CaPt5Bi6 (space group R32, rhombohedral); DFT-r2SCAN; theoretical band gap: 0.00 eV
K2HgBrCl3 (space group Cm); DD-r2SCANH; theoretical band gap: 5.10 eV
In5NP3As (space group Imm2, orthorhombic); B3PW91; theoretical band gap: 0.81 eV
BiHBr2 (space group P63/mmc); HSE06+D3; theoretical band gap: 1.48 eV
Ca3AsFBr2 (space group P4/mmm); DFT-r2SCAN; theoretical band gap: 2.09 eV
Hf2NbPt (space group Fm-3m); DFT-r2SCAN; theoretical band gap: 0.00 eV
AgScMnCl6 (space group P312, trigonal), on the lattice of KScMnCl6; DFT-PBEsol; theoretical band gap: 1.67 eV
Sc2YAl2N5 (space group R3m, rhombohedral); evGW@r2SCAN; theoretical band gap: 1.30 eV
MnHfF6 (space group R-3, rhombohedral), on the lattice of MnTiF6; DFT-r2SCAN; theoretical band gap: 4.10 eV
HfPtCu2 (space group P4/mmm, tetragonal); DFT-PBEsol; theoretical band gap: 0.00 eV
CdZnSe2 (space group R3m, rhombohedral), +2% biaxial strain in the (0001) plane; PBEsol+D3; theoretical band gap: 0.59 eV [lab value: unstrained CdZnSe2 (alloy, F-43m): band gap 2.1 eV (experimental value quoted from Adachi's 2009 compilation)]
Ca3Zn3S5Se (space group P3m1, trigonal); B1WC; theoretical band gap: 2.63 eV
Ti4GeC2Sb (space group P-6m2); LAK; theoretical band gap: 0.00 eV
Zn4SSe2Te (space group R3m, rhombohedral); HISS+SOC; theoretical band gap: 1.40 eV
MoRuNiAl (space group F-43m, cubic), on the lattice of TiRuNiAl; HISS; theoretical band gap: 0.00 eV
NiCu2Si (space group I4/mmm, tetragonal); vdW-DF3-opt2; theoretical band gap: 0.00 eV
TeS2 (space group R-3m, rhombohedral); DFT-r2SCAN; theoretical band gap: 0.52 eV
Hf3Zn (space group Pm-3m, cubic); DFT-HSE06; theoretical band gap: 0.00 eV
PbPtS3Te (space group P3m1, trigonal); DFT-HSE06; theoretical band gap: 0.00 eV
InGaAsP (space group P-4m2, tetragonal); DFT-r2SCAN; theoretical band gap: 0.83 eV
Rb3AuC4N4 (space group R3c), on the lattice of K3AuC4N4; r2SCAN0; theoretical band gap: 6.58 eV
ZnSnF6 (space group R-3, rhombohedral); DFT (LDA); theoretical band gap: 3.69 eV
Fr6Se2IBr (space group P-6m2, hexagonal), -1% biaxial strain in the (0001) plane; DFT-HSE06; theoretical band gap: 2.17 eV
Ru2CuNi (space group Pmm2), on the lattice of Ru2PtNi; HSE12s+SOC; theoretical band gap: 0.00 eV
W2NiAl3 (space group R-3m), on the lattice of Ta2NiAl3; DFT (LDA); theoretical band gap: 0.00 eV
ZrRuFeSn (space group F-43m, cubic); DFT-PBEsol; theoretical band gap: 0.00 eV
pyrite-type PtN2, -1.5% uniaxial strain along [001]; LMBJ; theoretical band gap: 1.82 eV
Cu2ZnICl3 (space group Cm, monoclinic); DFT-PBEsol; theoretical band gap: 1.41 eV
SnZrSi2O7 (space group C2, monoclinic); DFT-HSE06; theoretical band gap: 4.19 eV
Al3B3As4Sb2 (space group P3m1, trigonal), -1.5% biaxial strain in the (0001) plane; DFT-HSE06; theoretical band gap: 0.00 eV
Ni2AuIn2 (space group P3m1, trigonal); SCAN; theoretical band gap: 0.00 eV
Zn4SSe3 (space group Pmmm, orthorhombic); DFT-HSE06; theoretical band gap: 0.00 eV